First-principles data

niobium gold beryllium silicide (Nb5AuBeSi) (Fmmm, No. 69); r2SCAN; volume 16.2 Å³ per atom
LuBiTeO6 (P21212); PBE; volume 14.6 Å³ per atom
Al2SiO5 (C2/c, No. 15); PBE; volume 8.7 Å³ per atom [measured: Al2SiO5 (P-1): volume 9.14 Å³/atom (diffraction)]
RbNaCoO(PO4) (P21/m); r2SCAN; volume 16.0 Å³ per atom
Li2GeAs (P-3m1, No. 164); r2SCAN; volume 18.5 Å³ per atom
MgNiMnF6 (Cm); PBE; volume 12.1 Å³ per atom
FeCo (P63/mmc); PBE; volume 11.4 Å³ per atom [measured: FeCo (Pm-3m): volume 11.66 Å³/atom (diffraction)]
Mn9Co8B2 (Cmmm); PBE; volume 10.9 Å³ per atom
cesium tantalum sulfide (CsTaS3) (P2_12_12_1, No. 19); r2SCAN+rVV10; volume 27.8 Å³ per atom
Li2GeO3 (Cmc21); PBE; volume 11.0 Å³ per atom [measured: volume 10.66 Å³/atom (diffraction)]
Zr2PTe2 (R-3m); PBE; volume 26.1 Å³ per atom
potassium fluoride (KF3) (R-3m, No. 166); r2SCAN; volume 21.3 Å³ per atom
titanium niobium germanide (Ti2Nb3Ge3) (Cmcm, No. 63); r2SCAN; volume 16.3 Å³ per atom
AlLa2O3N (Cmcm, No. 63), without spin polarization; r2SCANh; volume 12.9 Å³ per atom
calcium iron phosphide (CaFe2P2) (I4/mmm, No. 139); r2SCAN; volume 16.0 Å³ per atom [measured: volume 14.84 Å³/atom (diffraction)]
Na2ZnCl4 (I-42m); r2SCAN; volume 30.6 Å³ per atom